First-principles data

Al3As2Sb (space group P3m1, #156), (11-20) in-plane biaxial strain of -4.5%, no out-of-plane cell relaxation by GW (G0W0@PBE) -> calculated minimum vertical band gap 1.596 eV
1T-SnS2, (0001)-plane biaxial strain: +1.6% by GW (G0W0@LDA) -> calculated minimum vertical band gap 2.074 eV [measured: unstrained SnS2 (P-3m1): smallest direct gap = 2.88 eV (optical measurement)]
ZnP4 (space group P4_12_12, #92), +1.2% uniaxial deformation along [100] by PBE0@PBE -> calculated minimum vertical band gap 1.998 eV
ordered Mg0.5Zn0.5Br2, ultrathin sheet by HSE03 -> calculated minimum vertical band gap 4.821 eV
Al4Se3S (space group P3m1), on the lattice of Ga4Se3S by PBE+D3(BJ) -> calculated minimum vertical band gap 1.780 eV
Ga2AlSbAs2 (space group Cm), +2% biaxial strain in the (001) plane, other dimensions held by SCAN -> calculated minimum vertical band gap 0.525 eV
SnPt2S2Te3Se, ultrathin sheet, uniaxially strained by -2.4% along a shortest lattice vector by vdW-DF-cx -> calculated minimum vertical band gap 1.269 eV
GaAlSe3 (space group C2/m) by DFT-r2SCAN -> calculated minimum vertical band gap 0.793 eV
rock-salt NaCl (space group Fm-3m, #225) by DFT-PBE -> calculated minimum vertical band gap 5.039 eV [measured: band gap = 8.8 eV (cubic)]
Hg2SO4 (space group P2/c, #13) by PBE0@PBE -> calculated minimum vertical band gap 4.812 eV
ordered AlSeCl0.5Br0.5 (space group Pmm2, #25), (001)-plane biaxial strain: -2.4% by PBE+D3 -> calculated minimum vertical band gap 1.338 eV
Ge2Si (space group P3m1, #156), +1.5% uniaxial deformation along [11-20], cell otherwise fixed by HSE06@PBE -> calculated minimum vertical band gap 0.958 eV
Au2P3 (space group C2/m, #12), +4.5% uniaxial deformation along [001], cell otherwise fixed by mBJ -> calculated minimum vertical band gap 0.549 eV
Sb2Se2Te (space group R-3m), +3% biaxial strain in the (0001) plane, other dimensions held by GW (G0W0@PBE) -> calculated minimum vertical band gap 0.406 eV
Bi4PO4I (space group C2/m, #12) by DFT-PBEsol -> calculated minimum vertical band gap 0.242 eV
Al5BN6 (space group P3m1, #156) by DFT (LDA) -> calculated minimum vertical band gap 4.234 eV